DFT results

Task: estimate the GGA-PBEsol result for hexagonal Gd2O3 in P-3m1.
Answer: volume 13.9 Å³ per atom
Experimentally, Gd2O3 (Ia-3) has a volume of 15.70 Å³/atom (diffraction).